Calculated properties

Compound; Space group; Case; Theory; Volume [Å³/atom]; lab value
monoclinic W₂MoGeSi₅; Cm; +0.75% biaxial strain in the (001) plane; PET-OMAD-S (machine-learned potential); 13.8; -
monoclinic SiO₂; C2/c; -; AM05; 15.8; volume 17.22 Å³/atom (diffraction)
Li4InGe; P-6m2; -; DFT-PBE; 17.3; -
TiGa2; P6/mmm; -; PET-OMat-S (machine-learned potential); 16.0; -
Pt5InP; P4/mmm; -; PET-MAD-S 1.6 (machine-learned potential); 15.8; -
BaSrTi2O6; Fm-3m; -; PBE+U; 13.0; -
rhombohedral SrLi₂Ga; R-3m; -; DFT-PBEsol; 23.9; -
pyrite-type PtSb₂; Pa-3; -; SevenNet-l3i5 (machine-learned potential); 23.4; volume 22.28 Å³/atom (diffraction)
rhombohedral GaP; R-3m; -; DFT-PBE; 21.0; GaP (F-43m): volume 20.24 Å³/atom (diffraction)
tetragonal NaMnP; P4/nmm; -1% biaxial strain in the (100) plane; DFT-PBEsol; 15.9; -
rhombohedral AlB₃N₂P₂; R3m; at 9 GPa; DFT-PBE; 9.7; -
InAlN2; P3m1; +3% uniaxial strain along [0001]; DFT-PBEsol; 13.1; -